DFT results

Al4Se3S2 [C2/m, No. 12] by MACE-MPA-0 (machine-learned potential) -> average volume per atom 20 Å3/atom
RuB [I41md] by LDA -> average volume per atom 10 Å3/atom
NiLi [Pm-3m, No. 221] by HSE12s+SOC -> average volume per atom 11 Å3/atom
Ti2PtSi2 [P4/mbm, No. 127] by BLYP -> average volume per atom 16 Å3/atom
ZrSe2 [R3m, No. 160] by vdW-DF2 -> average volume per atom 28 Å3/atom
WAl [Cmcm, No. 63] by mBEEF -> average volume per atom 15 Å3/atom
BaAlGaPo4 [I222, No. 23] by PET-MAD-S 1.6 (machine-learned potential) -> average volume per atom 38 Å3/atom
wurtzite BP, +0.8% strain applied along the [11-20] axis by CAM-B3LYP -> average volume per atom 12 Å3/atom [measured: unstrained BP (F-43m): volume 11.68 Å³/atom (diffraction)]
rhombohedral LaFeO3 [R-3c, No. 167] by GGA-PBEsol (remark: doubtful) -> average volume per atom 11 Å3/atom [measured: LaFeO3 (Pnma): volume 12.10 Å³/atom (50 K, diffraction)]
Al2BP3 [P3m1, No. 156], +2% strain applied along the [0001] axis by PET-OMat-S (machine-learned potential) -> average volume per atom 18 Å3/atom
CaCo2Si2 [I4/mmm, No. 139] by BEEF-vdW -> average volume per atom 15 Å3/atom
Ta2Si3C5 [P3m1, No. 156], -0.75% strain applied along the [0001] axis by HSE -> average volume per atom 12 Å3/atom
TiRh2In [Fm-3m, No. 225] by r²SCAN -> average volume per atom 16 Å3/atom
In2BP3 [I-4m2], -1% biaxial strain in the (001) plane by GGA-PBEsol -> average volume per atom 20 Å3/atom
Ga2GeSe [I-42d] by HISS -> average volume per atom 23 Å3/atom
Ba4MgZn3Ge4 [I-42m, No. 121] by HSE -> average volume per atom 27 Å3/atom
Mg2Pd3Sb [P-3m1, No. 164], under biaxial strain of +2.4% in the (0001) plane by HSE -> average volume per atom 17 Å3/atom
VMnIrNi [Pmmm, No. 47], -2% strain applied along the [100] axis by GGA-PBEsol (remark: doubtful) -> average volume per atom 12 Å3/atom
Mg2ZrIn5 [C222, No. 21] by vdW-DF2 -> average volume per atom 26 Å3/atom
Zn2Si [Fm-3m] by r²SCAN+D3(BJ) -> average volume per atom 16 Å3/atom
α-Zn3V2O8 by r²SCAN+rVV10 -> average volume per atom 11 Å3/atom
MgZn5O6 [P-3m1, No. 164], 6 GPa by mBEEF -> average volume per atom 10 Å3/atom
Heusler HfPd2Sn [Fm-3m, No. 225], under biaxial strain of -0.8% in the (001) plane by HSE -> average volume per atom 18 Å3/atom
Ca2Pd4SiGeSb2 [Amm2, No. 38] by BEEF-vdW -> average volume per atom 21 Å3/atom
HfGeO4 [I41/a], -1.2% biaxial strain in the (001) plane by AM05 -> average volume per atom 10 Å3/atom [measured: unstrained HfGeO4 (I41/a): volume 10.34 Å³/atom (diffraction)]
Mg3HgS4 [P-43m, No. 215], 1 GPa by r²SCAN+D4 -> average volume per atom 23 Å3/atom
Ba2Bi2O5 [P2_1/c, No. 14] by GGA-PBEsol -> average volume per atom 18 Å3/atom
Y6C3Se2S [C2/m, No. 12], 3 GPa by r²SCAN -> average volume per atom 19 Å3/atom
Sb4S3SeTe2 [R3m] by LDA -> average volume per atom 26 Å3/atom
NaYSe2 [P-3m1] by SevenNet-0 (machine-learned potential) -> average volume per atom 26 Å3/atom
CaLa2ZrO6 [R-3, No. 148] by GGA-PBEsol -> average volume per atom 15 Å3/atom
ZrTaV2Ge2 [P4mm] by LAK -> average volume per atom 17 Å3/atom